Calculated properties

TaMoCuAl5 in P4/mmm, -3% biaxial strain in the (001) plane by EAM (force field) -> volume 15.9 Å³/atom
GeBiSbTe4 in P2, -2.4% biaxial strain in the (001) plane by DFT (PBE) -> volume 33.0 Å³/atom
Sn₅GeSi₄ in R3m, #160, -2% biaxial strain in the (11-20) plane by PET-MAD-S 1.6 (machine-learned potential) -> volume 26.8 Å³/atom
aluminum nitride (AlN), -1% uniaxial strain along [0001] by DFT (PBE) -> volume 10.6 Å³/atom [experiment: unstrained AlN (P63mc): volume 10.43 Å³/atom (diffraction)]
titanium vanadium oxide (TiVO₄) in P-42₁m, #113, -1.5% biaxial strain in the (100) plane by DFT (PBEsol) -> volume 10.0 Å³/atom
CaCdPI in Pmm2, #25, at 1 GPa by SevenNet-0 (machine-learned potential) -> volume 36.0 Å³/atom
lead mercury zinc telluride (Pb₃Hg₂ZnTe₆) in P3m1, #156 by PET-MAD-S 1.6 (machine-learned potential) -> volume 39.6 Å³/atom
Heusler MnPd₂Sb, -0.8% uniaxial strain along [001] by MACE-MPA-0 (machine-learned potential) -> volume 17.0 Å³/atom [experiment: unstrained MnPd2Sb (Fm-3m): volume 16.57 Å³/atom (diffraction)]
zirconium silicide (ZrSi₂) in Cmcm, #63, +0.5% biaxial strain in the (001) plane by SevenNet-l3i5 (machine-learned potential) -> volume 17.0 Å³/atom [experiment: unstrained ZrSi2 (Cmcm): volume 16.71 Å³/atom (diffraction)]
Li₂BiSbO₆ in R3, #146 by PET-MAD-S 1.6+D3(BJ) (machine-learned potential) -> volume 10.7 Å³/atom
potassium lanthanum titanium oxide (KLaTi₂O₆) in I-42m, #121 by DFT (PBE) -> volume 12.1 Å³/atom
graphite (C) in P6₃/mmc, #194 by optB86b-vdW -> volume 8.7 Å³/atom [experiment: volume 8.82 Å³/atom (diffraction)]
barium zirconium titanium oxide (Ba₃ZrTi₂O₉) in P-3m1, #164 by DFT (r2SCAN) -> volume 13.4 Å³/atom
rock-salt ScN by LAK -> volume 11.6 Å³/atom [experiment: volume 11.46 Å³/atom (diffraction)]
Pb2SnTiO6 in Fm-3m, at 1.5 GPa by DFT (r2SCAN) -> volume 12.7 Å³/atom
cadmium zinc sulfide (CdZnS₂) in P-6m2, #187, started as P-6m2 by DFT (PBEsol) -> volume 21.5 Å³/atom
calcium cadmium oxide (Ca₅CdO₆) in Cm, #8, +0.75% uniaxial strain along [100] by DFT (PBEsol) -> volume 15.9 Å³/atom
TaW₃CN₃ in Cm, #8 by DFT (PBEsol) -> volume 12.2 Å³/atom
In₄N₃As in Amm2, #38, +1% biaxial strain in the (010) plane by DFT (PBE) -> volume 19.3 Å³/atom
HfSnGe₂O₈ in Cmmm, #65 by DFT (PBEsol) -> volume 10.9 Å³/atom
GeSiCSn in P3m1, #156 by DFT (PBEsol) -> volume 18.3 Å³/atom
cadmium hydride (CdH₂) in Fm-3m, #225 by SCAN -> volume 10.7 Å³/atom
MgGeO₃ in C2/m, #12, -2% biaxial strain in the (001) plane by rigid-ion Morse (force field) -> volume 10.8 Å³/atom [experiment: unstrained MgGeO3 (C2/c): volume 10.88 Å³/atom (293 K, diffraction)]
Na₄TeO₅ in P-1, #2, +2.4% biaxial strain in the (001) plane by DFT (PBEsol) -> volume 12.8 Å³/atom [experiment: unstrained Na4TeO5 (P-1): volume 11.88 Å³/atom (diffraction)]
Fe-Co-Pd-Pt compound Fe₅Co₂Pd₂Pt in Amm2, #38 by DFT (PBEsol) -> volume 12.5 Å³/atom
wurtzite ZnSe in P63mc by DFT (PBE) -> volume 23.5 Å³/atom [experiment: volume 22.39 Å³/atom (diffraction)]
Ge₂BC₂ in I4/mmm, #139 by PET-MAD-S 1.6 (machine-learned potential) -> volume 12.1 Å³/atom
TaAl3 in Imm2 by BLYP -> volume 17.2 Å³/atom [experiment: TaAl3 (I4/mmm): volume 15.75 Å³/atom (293 K, diffraction)]
Zn₄SeTe₃ in R3m, #160, +0.75% uniaxial strain along [0001] by Stillinger-Weber (force field) -> volume 27.0 Å³/atom
MnFe3 in Pmm2, -1.6% biaxial strain in the (010) plane by DFT (PBE) -> volume 10.1 Å³/atom
indium lead telluride (InPbTe) in R-3m, #166, at 4.5 GPa by rev-vdW-DF2 -> volume 33.5 Å³/atom
lanthanum scandium aluminum oxide (La₂ScAlO₆) in P4/mmm, #123 by DFT (PBE) -> volume 12.4 Å³/atom